Calculated properties

Crystal; Symmetry; Theory; Atomic volume [Å³ per atom]; expt.
Li₄P₂O₇; P1̄; HSE06 hybrid DFT; 11.0; Li4P2O7 (P21/c): volume = 10.96 Å³/atom (diffraction)